Crystal, Symmetry, Case, Method, Remark, Result, measured
monoclinic CsAg2Cl2I, #11, -, PET-MAD-S 1.6 (machine-learned potential), -, enthalpy of formation -1.1 eV/atom, -
RaBe2AsP, Cmcm, -, DFT-HSE06, -, theoretical density 5.942 g/cc; average nearest-neighbor distance 2.489 Å; unit cell dimension a 5.437 Å; unit-cell parameter b 13.24 Å; c-axis length 5.433 Å; average distance from P to its 4 nearest neighbors 2.240 Å, -
YScCS, P-6m2, -, DFT-r2SCAN, -, average volume per atom 17 Å³/atom, -
MgAu2Al, P63/mmc, -, DFT-PBEsol, -, bulk modulus 113 GPa, -
tetragonal francium indium oxide (FrInO2), #122, -1% uniaxial strain along [100], r²SCAN+D3(BJ)-ATM, -, "average electronic part of the relative permittivity 3.717; n_avg (long-wavelength limit, mean over directions) 1.928", -
cubic zinc sulphide, -, +2% uniaxial strain along [110], Stillinger-Weber (force field), -, average volume per atom 20 Å³/atom, unstrained ZnS (F-43m): volume = 20.51 Å³/atom (diffraction)
rhombohedral indium lutetium aluminum selenide (In2LuAlSe6), #146, -, MACE-MPA-0+D3(BJ) (machine-learned potential), -, G_H 21.24 GPa; Hill-averaged Young's modulus 57.34 GPa; elastic tensor component C11 94.54 GPa; elastic tensor component C12 51.89 GPa; elastic tensor component C13 47.56 GPa; elastic tensor component C33 90.00 GPa, -
tetragonal intermetallic CrRu2, #139, -, DFT-r2SCAN, -, D(E) averaged from about 0.4 eV below to about 0.4 eV above E_F 1.234 states/eV per atom; maximum zone-centre phonon frequency ω_max of the modelled cell 274.2 1/cm, -
orthorhombic Al2Sn2SeS3, #42, -, revTPSS, doubtful: it includes the strain energy of another functional's geometry, enthalpy of formation -0.7 eV/atom, -
tetragonal ordered In0.25Ga0.75As, #121, -, DFT-PBEsol, -, average volume per atom 24 Å³/atom, -
monoclinic Cs2ZrBr5Cl, #8, -, DFT-r2SCAN, -, "maximum zone-centre phonon frequency ω_max of the modelled cell 292.4 1/cm; energy of mixing ΔE_mix (reference states: Cs2ZrCl6 and Cs2ZrBr6, both in space group P-3m1) 2.181 meV/atom", -
VWSe3Te, P3m1, -, rVV10, -, average volume per atom 22 Å³/atom, -
cubic intermetallic Hf3Zn, #221, -, PET-OMat-S (machine-learned potential), -, enthalpy of formation -0.1 eV/atom, -
NbAlCo4, F-43m, -, PET-OMat-S (machine-learned potential), without LO-TO splitting, highest-frequency Γ mode without LO–TO splitting 386 1/cm, -
magnesium aluminum oxide spinel, -, +0.8% uniaxial strain along [110], DFT-r2SCAN, -, theoretical density 3.572 g/cc; average nearest-neighbor distance 1.917 Å; shortest Al–X distance (X in the first shell) 1.912 Å; maximum first-shell Al–neighbour separation r_max 1.923 Å; average transverse strain -0.212 %, "unstrained MgAl2O4 (spinel, Fd-3m): density = 3.6 g/cm³ (296 K)"
gamma-copper iodide, #216, at 2 GPa, DFT-PBEsol, -, G_H 16.04 GPa; Hill-averaged Young's modulus 44.24 GPa; elastic tensor component C11 73.26 GPa; elastic tensor component C12 55.15 GPa; elastic tensor component C44 23.51 GPa, "CuI (sphalerite, F-43m) at ambient pressure: C11 = 45.1 GPa, C12 = 30.7 GPa, C44 = 18.2 GPa"